DFT results

Task: estimate the DFT-PBEsol result for Ir.
Answer: cell parameter a 3.830 angstrom, D_calc 22.73 g cm⁻³, average nearest-neighbor distance 2.708 angstrom and min. internuclear distance 2.708 angstrom
As measured, it has a = 3.839 Å and a density of 22.65 g/cm³ (native iridium).